First-principles data

## tetragonal InMn2Ta [P4/mmm, no. 123]
PBEsol+SOC results
magnetic moment: 0.7 μB per atom

## Ba3Mg2Cu2As4 [P-3m1]
DFT-LDA results
volume: 24 Å³ per atom

## Sc2Ti2BiSb [Cmcm]
MACE-MPA-0 (machine-learned potential) results
volume: 22 Å³ per atom

## monoclinic AgAu2Pd7Sn2 [Cm, no. 8]
GGA-PBEsol results
formation energy: -0.3 eV per atom

## tetragonal AgGdMg2 [I4/mmm, no. 139], external pressure of 3 GPa
HSE results
volume: 21 Å³ per atom

## Ni6SiSb [P4/mmm]
r²SCAN results
density of states within about 0.2 eV of the Fermi level: 0.521 states/eV per atom

## tetragonal CrPt [P4/mmm, no. 123], under uniaxial strain of -2% in the [001] direction
GGA-PBEsol results
lattice constant a: 2.671 Å
lattice constant c: 3.742 Å
density: 15.37 g/cm³
mean distance to the nearest neighbour: 2.659 Å
shortest distance from Pt to its first shell of neighbours: 2.659 Å
longest distance from Pt to its first shell of neighbours: 2.671 Å

## PbHgSe2 [C2/m]
MACE-MPA-0 (machine-learned potential) results
formation energy: -0.3 eV per atom

## rhombohedral B2Cr [R-3m, no. 166]
DFT-LDA results
volume: 8 Å³ per atom
measured: B2Cr (P6/mmm): volume = 7.82 Å³/atom (diffraction)

## monoclinic C20H8Se2 [P21/c, no. 14]
RS-DDH results
theoretical smallest direct gap: 3.241 eV

## orthorhombic SnZr3 [Cmcm, no. 63]
r²SCAN results
formation energy: -0.4 eV per atom

## cubic Fe [Fm-3m, no. 225], under +3.6% shear between [001] and [110]
MACE-MPA-0 (machine-learned potential) results
energy relative to the unstrained cell: 4.994 meV/atom
shear stress: 4.310 GPa

## orthorhombic GeLi2Se4Zn [Pmn21, no. 31]
PET-OMAD-S (machine-learned potential) results
lowest optical phonon at the zone centre (negative if imaginary): 47.17 cm⁻¹

## monoclinic In4S3Si [P2/c, no. 13]
r²SCAN results
formation energy: -0.4 eV per atom

## tetragonal Co4InSc5 [P4/mmm, no. 123]
DFT-LDA results
remark: doubtful
volume: 15 Å³ per atom

## monoclinic C8H4N2S2 [P21/c, no. 14]
r²SCAN+D3(BJ) results
volume: 11 Å³ per atom
measured: volume = 11.69 Å³/atom (153 K, diffraction)

## tetragonal Al3CoCu8Ti4 [P4/mmm, no. 123], +1.6% (001) biaxial strain
HISS results
theoretical band gap: 0.0 eV

## tetragonal AgPd2Sb [P4/mmm, no. 123]
GGA-PBEsol results
density of states within about 0.2 eV of the Fermi level: 0.439 states/eV per atom
mean Fermi velocity: 6.638 10⁵ m/s

## tetragonal O4TiV [I-4m2, no. 119], in the TiNbO4 lattice
r²SCAN results
mean distance to the nearest neighbour: 1.981 Å
mean distance from the V site to its 6 nearest neighbours: 1.987 Å

## Hf6NiPt [Pm-3]
GGA-PBEsol results
volume: 19 Å³ per atom

## Sc4SnSe3 [Cmmm], on the lattice of Sc4GeSe3
r²SCAN results
elastic Debye temperature: 381.6 K

## orthorhombic CoNa2S2 [Ibam, no. 72]
PET-OMat-S (machine-learned potential) results
bulk modulus: 32 GPa

## tetragonal Pt6SnTa [P4/mmm, no. 123], -3% (001) biaxial strain
LAK results
density of states within about 0.2 eV of the Fermi level: 0.530 states/eV per atom

## cubic PtSiTa [F-43m, no. 216]
r²SCAN+rVV10 results
density of states within about 0.2 eV of the Fermi level: 1.183 states/eV per atom
mean Fermi velocity: 2.696 10⁵ m/s
energy relative to the Pnma structure: 412.6 meV/atom